First-principles data

DFT (PBEsol) gives rhombohedral LaTlSTe (R3m) a maximum phonon frequency at Γ (simulation cell) of 214.7 cm⁻¹.
DFT (r2SCAN) gives rhombohedral CaPbTe2 (R-3m) a harmonic mean of the directional hole effective masses of 0.283 mₑ.
HSE12s gives scheelite LuVO4 (at a pressure of 10 GPa) a computed energy gap of 4.79 eV. In the lab, LuVO4 (I41/amd) at ambient pressure shows a band gap of 3.8 eV (single crystal).
HSE06+D3(BJ) predicts that rhombohedral MgVI4 (R-3m) has an atomic volume of 31.3 Å^3/atom.
PET-OMAD-S (machine-learned potential) gives rhombohedral B2PSb (R3m) a c44 of 81.42 GPa, a Voigt-Reuss-Hill Poisson ratio ν_VRH of 0.221, a theoretical Vickers hardness (Hv, empirical model) of 13.31 GPa, a speed of sound (longitudinal, polycrystalline) of 7.041 km s⁻¹, a shear sound speed (polycrystalline) of 4.212 km s⁻¹ and an elastic Debye temperature θD of 568.2 K.
DFT (PBEsol) gives orthorhombic TiCoZn (Cmcm) a bulk modulus of 168 GPa.
TM gives rhombohedral Al4BAs5 (R3m) a harmonic mean of the directional hole effective masses of 0.211 mₑ.
HISS+SOC predicts that tetragonal La4O4BrClI2 (I4mm) has an atomic volume of 24.4 Å^3/atom.
PET-OMAD-S (machine-learned potential) predicts that thortveitite-type In2Ge2O7 (C2/m) (+1.5% biaxial strain in the (001) plane, other dimensions held) has an elastic strain energy of 5.472 meV atom⁻¹ and an average of the two in-plane principal stresses (tension taken as positive) of 4.332 GPa.
hybrid DFT (HSE06) predicts that tetragonal Zr3Sc3Ru2Au4 (I4/mmm) has a density of states within about 0.4 eV of the Fermi energy of 0.523 states/eV per atom.
hybrid DFT (HSE06) gives rhombohedral HfMo4 (R-3m) a ΔEf of -0.03 eV atom⁻¹.
r2SCAN+rVV10 gives monoclinic HgCN2 (P21/c) (+2.4% uniaxial strain parallel to [001]) an atomic volume of 15.2 Å^3/atom. In the lab, unstrained HgCN2 (P21/c) shows a volume of 15.25 Å³/atom (diffraction).